Compound  Space group  System  Theory  Remark  Calculated band gap E_g [eV]  measured
Ti3Rh4Pd  P4/mmm  -  DFT-LDA  -  0.00  -
BiLaCa₂O₆  R-3  (11-20) facet, thickness t = 9.0 Å  HISS+SOC  -  3.73  -
Ga4AlAsSb4  Cm  (010) surface, 4.3 Å film  HISS  -  1.93  -
TaB2  I41/amd  (100) surface, 6.4 Å film  HISS  -  0.00  bulk TaB2 (P6/mmm): band gap = 0 eV (metallic, no gap)
SrTe  P63/mmc  (10-10) surface, 8.0 Å film  evGW0@PBEsol  -  4.07  bulk SrTe (Fm-3m): smallest direct gap = 3.6 eV (optical spectroscopy)
BiSrBaAt  R3m  (11-20) facet, thickness t = 5.0 Å  r²SCAN  -  1.33  -
TaHf₂VC₄  R-3m  (11-20) facet, thickness t = 7.9 Å  DFT-LDA  -  0.00  -
Co₂Y₄Mg₃  P2/m  -  HSE  -  0.00  -
ZrSrPI  R3m  (11-20) facet, thickness t = 8.1 Å  HSE12  doubtful  0.41  -
Pd₈SbP₂  C2/m  (1 0 0) facet, thickness t = 7.1 Å  HSEsol  -  0.00  -
AlZn₂PtY₄  R-3m  -  DFT-LDA  -  0.00  -
Y₂CaO₂  I4/mmm  (1 0 0) facet, thickness t = 5.8 Å  HSE  -  0.00  -